Calculated properties

Sc₃Hf₃FeTe₂ in Amm2 was studied in PBE, where its mean atomic volume equals 21.3 Å^3/atom.
Al2InB3Sb5As in P1 was studied in PBEsol, where its mean atomic volume equals 23.0 Å^3/atom.
WMo3S6Te2 in Pm was studied in PBE+D3(BJ), where its mean atomic volume equals 19.2 Å^3/atom.
Within PBEsol, cuprite (dicopper oxide) is found to have a mean atomic volume of 12.6 Å^3/atom. In the lab, Cu2O (Pn-3m) shows a volume of 12.96 Å³/atom (diffraction).
hcp metallic rhodium was studied in PBE, where its mean atomic volume equals 14.1 Å^3/atom. Experimentally, Rh (Fm-3m) has a volume of 13.75 Å³/atom (diffraction).
Nb₄Ag₃Al₆Si₃ in Pmm2 was studied in PET-OMat-S (machine-learned potential), where its mean atomic volume equals 16.3 Å^3/atom.
Sn₆Ge₃Pb₂Si in C2 was studied in PBE, where its mean atomic volume equals 32.8 Å^3/atom.
Within MACE-MPA-0 (machine-learned potential), B20 manganese monogermanide is found to have a mean atomic volume of 13.4 Å^3/atom.
Within SevenNet-l3i5 (machine-learned potential), chalcopyrite AgGaSe2 in I-42d is found to have a mean atomic volume of 25.9 Å^3/atom. As measured, AgGaSe2 (I-42d) has a volume of 24.42 Å³/atom (diffraction).
SnGe₂W₃O₁₅ in Cm was studied in SevenNet-l3i5 (machine-learned potential), where its mean atomic volume equals 12.3 Å^3/atom.
Zr₂GaBi in Amm2 was studied in PET-OMAD-S (machine-learned potential), where its mean atomic volume equals 21.5 Å^3/atom.
Within PBEsol, PdSeS in P2₁/c is found to have a mean atomic volume of 19.7 Å^3/atom.